## Be2CdSSe2 [Cmc21, No. 36], on the lattice of Be2ZnSSe2
GW (G0W0@r2SCAN) results
calculated smallest direct gap: 4.253 eV

## Se4TiZr [P2/m, No. 10]
LDA results
volume: 21.9 Å³/atom
observed: volume 23.13 Å³/atom (diffraction)

## AlGa2Ge [P4/mmm, No. 123]
PBEsol results
remark: without LO-TO splitting
top optical phonon: 214 cm-1

## CPb5Si2 [Cmm2, No. 35]
LDA results
density of states within about 0.2 eV of the Fermi level: 0.476 states/eV per atom